Simulation summary

Formula; Space group; observed; Functional; Magnetic moment [Bohr magnetons per atom]
tetragonal Ag3 Cl7 Na4; I4/mmm, #139; -; r²SCAN+rVV10; 0.00
tetragonal Ba2 Fe1 O6 Sn1; I4mm, #107; -; DFT (r2SCAN); 0.40
tetragonal As2 Co2 La1; I4/mmm, #139; saturation moment per atom = 0.2 μB (single crystal, 2 K, magnetization against field); DFT (PBE); 0.33
Cs2NiGeBr6; P-6m2; -; DFT (r2SCAN); 0.00
monoclinic Ag3 F14 V2; C2/m, #12; -; r²SCAN+U; 0.00
monoclinic nickel tetrafluoride; C2/m, #12; -; DFT (r2SCAN); 0.40
trigonal Br6 Cs2 Li1 Sc1; P-3m1, #164; -; r²SCAN+rVV10; 0.00
tetragonal O6 Si1 Ti2; I4/mmm, #139; -; DFT (PBE); 0.00